First-principles data

When NiSb2Se4 in C2/m is calculated with r2SCAN+rVV10, the Ni 3d electron count per atom (filled states) is 8.5, the centre of gravity of the occupied Ni 3d states with respect to the top of the valence band is -2.53 eV, the Sb 5s electron count per atom (filled states) is 1.9, the centre of gravity of the occupied Sb 5s states with respect to the top of the valence band is -8.76 eV, the Sb 5p electron count per atom (filled states) is 2.5 and the Se 4p electron count per atom (filled states) is 4.5.

We ran DFT-HSE06 on La6Ge2TeSe3 in C2/m and found that its calculated Eg is 0.00 eV.

We ran r2SCAN+rVV10 shifted to the HSE06 gap on C4H6HgN8 in I41/a and found that its no(589 nm) is 1.76 and its refractive index for 589 nm light polarised parallel to the c-axis is 1.72.

We ran DFT-r2SCAN on Zn4AuAg2 in Cmmm and found that its E_form is -0.06 eV atom⁻¹.

We ran DFT-r2SCAN on Ca2LaIr2 in Immm and found that its 450 nm reflectance is 48 %, its 550 nm reflectance is 52 %, its 633 nm reflectance is 49 % and its 650 nm reflectance is 49 %.

We ran DFT-r2SCAN on V2EuK3O8 in P21/m and found that its mean atoms-in-molecules (AIM) basin volume for K is 19.1 Å3, its mean atoms-in-molecules (AIM) basin volume for Eu is 15.1 Å3, its mean atoms-in-molecules (AIM) basin volume for V is 7.4 Å3 and its mean atoms-in-molecules (AIM) basin volume for O is 16.5 Å3.

We ran DFT-r2SCAN on Ti5Rh4Ir in P4/mmm and found that its absorption cross section per unit volume of a small sphere in water from 400 to 700 nm is 10 μm²/μm³ and its absorption cross section per unit volume of a small sphere in water from 700 to 1350 nm is 5.0 μm²/μm³.

We ran r2SCAN+U+rVV10 on V3BrCl7 in Cm and found that its V 3d electron count per atom (filled states) is 3.5, its centre of gravity of the occupied V 3d states with respect to the top of the valence band is -2.36 eV, its Br 4p electron count per atom (filled states) is 5.3, its centre of gravity of the occupied Br 4p states with respect to the top of the valence band is -3.73 eV, its Cl 3p electron count per atom (filled states) is 5.4 and its centre of gravity of the occupied Cl 3p states with respect to the top of the valence band is -3.80 eV.

When Co2TaB2 in I4/mmm is calculated with DFT-r2SCAN, the bare Drude plasma energy is 5.52 eV, the lowest unscreened intraband plasma energy over electric-field directions is 4.48 eV, the lowest bulk plasmon energy is 21.77 eV, the plasmonic FOM (−Re ε/Im ε) at 633 nm is 0.08, the absorptance averaged over the solar spectrum in the opaque limit is 40 % and the light transmittance τv of a 10 nm layer is 23 %.

We ran DFT-HSE06 on Li6BrCl5 in C2/m and found that its calculated Eg is 7.19 eV.

When Sc2Y3Ge3 in P63/mcm is calculated with DFT-r2SCAN, the elastic stiffness C11 is 182 GPa, the elastic stiffness C12 is 53.1 GPa, the elastic stiffness C13 is 27.2 GPa, the elastic stiffness C33 is 152 GPa and the elastic stiffness C44 is 53.2 GPa.

When AgSmAs2 in P4/nmm is calculated with DFT-r2SCAN, the Im ε_inter at ħω = 3 eV is 10 and the Im ε_inter at ħω = 5 eV is 8.5.

When OsK2O2Cl4 in I4/mmm is calculated with DFT-r2SCAN, the average K Bader charge is 0.88 e, the average Os Bader charge is 2.13 e, the average O Bader charge is -0.81 e and the average Cl Bader charge is -0.57 e.

We ran DFT-r2SCAN on Ir2RhNi in I-4m2 and found that its elastic stiffness C11 is 444 GPa, its elastic stiffness C12 is 221 GPa, its elastic stiffness C13 is 227 GPa, its elastic stiffness C33 is 493 GPa, its elastic stiffness C44 is 204 GPa and its elastic stiffness C66 is 198 GPa.

When rhodochrosite (manganous carbonate) is calculated with r2SCAN+U, the V/N is 10.3 Å^3/atom. When it is measured, the volume is 10.28 Å³/atom (diffraction).

When PaNaCsS3 in P21/m is calculated with DFT-HSE06, the calculated Eg is 2.10 eV.

When Nb3Ta2Zr in P4/mmm is calculated with DFT-r2SCAN, the main component Vzz of the EFG tensor at Zr is -5.06 ×10²¹ V/m², the electric field gradient asymmetry η at the zirconium nucleus is 0.00, the Zr quadrupolar coupling magnitude is 21.5 MHz, the position of the highest-frequency peak in the zirconium NQR spectrum is 6.45 MHz, the main component Vzz of the EFG tensor at Ta is 5.24 ×10²¹ V/m² and the electric field gradient asymmetry η at the tantalum nucleus is 0.00.

When Ti2WPd in P4/mmm is calculated with DFT-r2SCAN, the 450 nm reflectance is 60 %, the 550 nm reflectance is 67 %, the 633 nm reflectance is 66 % and the 650 nm reflectance is 65 %.

When Ag4Te3Se2 in C2/m is calculated with r2SCAN+rVV10, the average interband dielectric loss factor ε″ over the 800–2500 nm band is 20.

We ran r2SCAN+U on SrLa3NiCoO8 in Pm and found that its Ni quadrupolar coupling magnitude is 13.1 MHz, its position of the highest-frequency peak in the nickel NQR spectrum is 6.54 MHz, its main component Vzz of the EFG tensor at Co is -14.4 ×10²¹ V/m², its electric field gradient asymmetry η at the cobalt nucleus is 0.37, its Co quadrupolar coupling magnitude is 146 MHz and its position of the highest-frequency peak in the cobalt NQR spectrum is 30.8 MHz.

When Sc6YLa in P-6m2 is calculated with DFT-r2SCAN, the magnetization is 0.23 T and the spin polarization at the Fermi level is -9 %.

We ran DFT-r2SCAN on InZn6Au12 in R-3 and found that its ρλ figure of merit along the worst transport axis is 13.6 ×10⁻¹⁶ Ω m².

We ran r2SCAN shifted to the HSE06 gap on Dy3O4Br in Cmcm and found that its refractive index n along [100] at λ = 589 nm is 1.96, its RI at 589 nm (along b) is 1.95 and its refractive index for 589 nm light polarised parallel to the c-axis is 1.96.

When Pd3Ru3Ta2 in Pmmm is calculated with DFT-r2SCAN, the elastic stiffness C44 is 179 GPa, the elastic stiffness C55 is 182 GPa and the elastic stiffness C66 is 168 GPa.